Calculated properties

2H-molybdenum disulfide (at 2 GPa) was studied in r²SCAN, where its theoretical min. direct gap equals 1.780 eV.
Within HSE06, CsIF (space group I4/mmm, no. 139) is found to have a theoretical min. direct gap of 3.169 eV, a polycrystalline shear modulus in the Voigt-Reuss-Hill approximation of 6.10 GPa, an E_Hill of 16.40 GPa, an elastic stiffness coefficient c11 of 23.14 GPa, an elastic stiffness coefficient c12 of 8.98 GPa and an elastic stiffness coefficient c13 of 14.06 GPa.
B7Bi3As2Sb2 (space group R3m, no. 160) was studied in ωB97X (remark: doubtful: the k-mesh, or the interpolation on it, may be too coarse), where its theoretical min. direct gap equals 9.148 eV.
Within HSE06, SrSe2 (space group C2/c, no. 15) (remark: doubtful: differences from other cells or methods may come from unequal k-meshes, smearings or other settings) is found to have a theoretical min. direct gap of 1.290 eV.
Within HSE06, CsKAu2Cl8 (space group C2, no. 5) is found to have a theoretical min. direct gap of 3.399 eV.
Within HSE06+D3, oxygen (O) (space group Cmcm, no. 63) is found to have a theoretical min. direct gap of 2.274 eV and an optical transition energy (median) of 3.814 eV.
Within HSE06, Ag2SiSeTe2 (space group Cmc21, no. 36) is found to have a theoretical min. direct gap of 1.437 eV.
TiPt2S2Se4 (space group Cm, no. 8) (+4.5% shear strain between [100] and [010]) was studied in optPBE-vdW, where its theoretical min. direct gap equals 0.795 eV.
HfSn3S6Se2 (space group P3m1) was studied in rev-vdW-DF2, where its theoretical min. direct gap equals 0.741 eV.
Within DD-r2SCANH, K4Au2PBi (space group Amm2, no. 38) (+2% uniaxial strain along [100], other dimensions held) is found to have a theoretical min. direct gap of 1.860 eV.
beta-vanadium pentoxide (+2% biaxial strain in the (001) plane, other dimensions held) was studied in HSE06+D3(BJ), where its theoretical min. direct gap equals 3.122 eV. Experiment gives unstrained V2O5 (Pmmn) a smallest direct gap of 2.3 eV (powder, diffuse reflectance).
Within HSE06, AuAlSe2 (space group I-42d, no. 122) is found to have a theoretical min. direct gap of 1.172 eV and a harmonic mean of the directional hole effective masses of 0.348 mₑ.